Task: estimate the WC result for MgSc₂Co (P4/mmm).
Answer: V/N 19 Å3/atom

Q: What does DFT (PBEsol) give for AlB2-type MnB2 (P6/mmm)?
A: The V/N is 7 Å3/atom.
When it is measured, the volume is 7.92 Å³/atom (diffraction).

Q: What does PET-OMat-S (machine-learned potential) give for LaPbBi₂ (P4/mmm)?
A: The V/N is 31 Å3/atom.

Task: estimate the HSE03 result for KCu₄S₃ (P4/mmm) ((001) in-plane biaxial strain of -2%).
Answer: V/N 17 Å3/atom

Q: What does MS-B86bl give for Hf₂ZrCr₃N₆ (P6̄2m)?
A: The V/N is 10 Å3/atom.

Task: estimate the DFT (PBEsol) result for Ga₂AlB₂N₅ (Imm2).
Answer: V/N 9 Å3/atom

Task: estimate the MACE-MPA-0 (machine-learned potential) result for InBPSb (P3m1) (uniaxial strain ∥ [11̄00]: -3.6%).
Answer: V/N 22 Å3/atom

Q: What does hybrid DFT (HSE06) give for Cs₂PdHgBr₆ (I4/mmm) (uniaxial strain ∥ [100]: -2%)?
A: The V/N is 36 Å3/atom.

Task: estimate the SG4 result for Mo₂P (I4/mcm).
Answer: V/N 14 Å3/atom

Task: estimate the MACE-MPA-0 (machine-learned potential) result for MoPt₇ (I4/mmm).
Answer: V/N 16 Å3/atom

Q: What does rVV10 give for simple cubic P (at a pressure of 5 GPa)?
A: The V/N is 15 Å3/atom.
Experiment gives P (Cmce) at ambient pressure a volume of 19.03 Å³/atom (293 K, diffraction).

Task: estimate the DFT (PBEsol) result for Cd₆S₅Te (R3) (at a pressure of 1.5 GPa).
Answer: V/N 26 Å3/atom